## TiSrGeO₅ (P2₁/c), biaxially strained by -1.2% in the (001) plane
MACE-MPA-0+D3(BJ) (machine-learned potential) results
V/N: 12.7 Å3/atom
experimental value: unstrained TiSrGeO5 (P21/c): volume 12.75 Å³/atom (diffraction)

## Fe-Co-Ni compound Fe₂CoNi (P4/mmm)
LDA results
net magnetization: 1.90 μ_B/atom

## GeSiCSn (R3m), biaxially strained by -1% in the (0001) plane
PBE+D3(BJ) results
calculated E_gap: 0.00 eV

## BaB2CrO6 (R-3)
r2SCAN results
net magnetization: 0.20 μ_B/atom

## sodium thallium fluoride Na₃TlF₆ (Fm3̄m)
PBEsol results
enthalpy of formation: -2.25 eV/atom

## ScTlSSe (R3m)
PBE results
directional harmonic mean hole mass ⟨1/mh*⟩⁻¹: 0.263 m_e

## cadmium lanthanum scandium oxide CdLaScO₄ (I4mm)
PBEsol results
theoretical density: 6.021 g/cm3
average nearest-neighbor distance ⟨dNN⟩: 2.029 angstrom
unit cell dimension a: 4.087 angstrom
c: 11.90 angstrom
average Cd-site bond length (5 nearest neighbors): 2.156 angstrom

## TiAl (R-3m)
PBE results
V/N: 16.8 Å3/atom

## Al₃As₂Sb (P3m1), uniaxial [0001] strain of -0.75%
GW (G0W0@PBE) results
calculated Eg (direct): 1.348 eV

## SbGa₂P₂As (Imm2)
PET-OMAD-S (machine-learned potential) results
V/N: 22.2 Å3/atom

## vanadium titanium carbide V₂TiC₃ (P3̄m1)
PBE results
enthalpy of formation: -0.61 eV/atom

## Ca-Hg-Bi compound CaHgBi (P6̄2m)
PBEsol results
theoretical density: 8.622 g/cm3
average nearest-neighbor distance ⟨dNN⟩: 3.148 angstrom
unit cell dimension a: 8.157 angstrom
c: 4.509 angstrom
average Bi-site bond length (9 nearest neighbors): 3.224 angstrom